InAlN2 (space group P3m1), at 7.5 GPa by DFT (r2SCAN) => calculated smallest direct gap 1.494 eV; vs experimental value: Al0.5In0.5N (alloy, wurtzite, P63mc): optical gap 2.56 eV (film, sputtered on sapphire, degenerate n-type 10^20-10^21 cm-3, Burstein-Moss shifted)
Mg3Zn3S2Se4 (space group Cm) by DFT (PBEsol) => calculated smallest direct gap 1.890 eV
MoN2 (space group P63/mmc), at 5 GPa by hybrid DFT (HSE06) => calculated smallest direct gap 1.655 eV
InAlSb₂ (space group P4̄m2), external pressure of 1 GPa by M06-SX => calculated smallest direct gap 1.472 eV
BaGa₂Te₄ (space group Cccm), cell parameters taken from SrGa₂Te₄ by DD-PBE0 => calculated smallest direct gap 1.291 eV
18R-ZnS (space group R3m) by DFT (r2SCAN) => calculated smallest direct gap 2.727 eV; vs experimental value: ZnS (sphalerite, F-43m): band gap 3.6 eV (at Γ)
K₂ZnGeO₄ (space group I4̄), cell parameters taken from K₂CdGeO₄ by DFT (PBEsol) => calculated smallest direct gap 2.617 eV
Cs₃F₂Br (space group P3̄m1), cell parameters taken from Cs₃F₂Cl by hybrid DFT (HSE06) => calculated smallest direct gap 5.576 eV
Pb₆HfO₈ (space group Fm3̄m) by evGW0@r2SCAN => calculated smallest direct gap 0.333 eV
BaInSiH (space group P3m1), cell parameters taken from BaInGeH by hybrid DFT (HSE06) => calculated smallest direct gap 1.266 eV
perovskite SrGeO₃ by hybrid DFT (HSE06) => calculated smallest direct gap 2.805 eV; vs experimental value: smallest direct gap 3.5 eV (cubic perovskite)
AlB₂N₃ (space group Cm), +1% biaxial strain parallel to (001) by DFT (LDA) => calculated smallest direct gap 3.199 eV
Bi₄As₂Se₃O (space group Cm) by DFT (PBEsol) => calculated smallest direct gap 0.279 eV
Mg₃ZnO₄ (space group P4/nmm), -0.75% biaxial strain parallel to (001) by DFT (r2SCAN) => calculated smallest direct gap 4.372 eV
Al₂SSe₂ (space group Imm2) by DD-PBE0 => calculated smallest direct gap 3.653 eV
Pb₃HgSnS₅ (space group R3m) by hybrid DFT (HSE06) => calculated smallest direct gap 0.748 eV
sinoite (Si₂N₂O), +0.8% biaxial strain parallel to (100) by DFT (r2SCAN) => calculated smallest direct gap 5.512 eV
KNaMg2As2 (space group P4mm) by r2SCAN+D4 => calculated smallest direct gap 1.581 eV
ZrGeO4 (space group I41/a) by DD-RSH-CAM => calculated smallest direct gap 7.413 eV
Cs₂Sb₂SeTe₃ (space group P1) by r2SCAN+D4 => calculated smallest direct gap 1.679 eV
Cu₂HgSiS₄ (space group Pc) by hybrid DFT (HSE06) => calculated smallest direct gap 1.962 eV
K₃H₂F (space group Immm), external pressure of 3 GPa by hybrid DFT (HSE06) => calculated smallest direct gap 5.297 eV
Ga₃TeSe₂ (space group Cm), +0.5% biaxial strain parallel to (001) by DFT (LDA) => calculated smallest direct gap 0.566 eV
Rb₂LiZrOF₅ (space group I4mm) by hybrid DFT (HSE06) => calculated smallest direct gap 6.927 eV
K₂BaSnI₆ (space group R3), uniaxial strain ε = +0.8% along [112̄0] by hybrid DFT (HSE06) => calculated smallest direct gap 3.662 eV, energy relative to the unstrained cell 0.103 meV/atom, uniaxial stress, positive in tension 0.083 GPa
F (space group C2/m), external pressure of 4.5 GPa by r2SCAN+rVV10 => calculated smallest direct gap 2.627 eV
Pt₃HgO₆ (space group Cmmm) by HSEsol => calculated smallest direct gap 1.108 eV
CsRbHOCl (space group P1), (001) biaxial strain, ε_∥ = +1.5%, ε_⊥ = 0 by GW (G0W0 from HSE06) => calculated smallest direct gap 6.072 eV
InBPSb (space group R3m) by rSCAN => calculated smallest direct gap 0.809 eV
LiCuGa2Se4 (space group I-42m), on the lattice of LiCuAl2Se4 by DFT (PBEsol) => calculated smallest direct gap 0.553 eV
ScAl₅N₆ (space group P4̄m2), -0.8% biaxial strain parallel to (110) by GW (G0W0 from r2SCAN) (remark: doubtful: the result may have an error that comes from the set-up or the analysis) => calculated smallest direct gap 4.198 eV
2H-AuAlO₂ by DFT (PBEsol) => calculated smallest direct gap 1.705 eV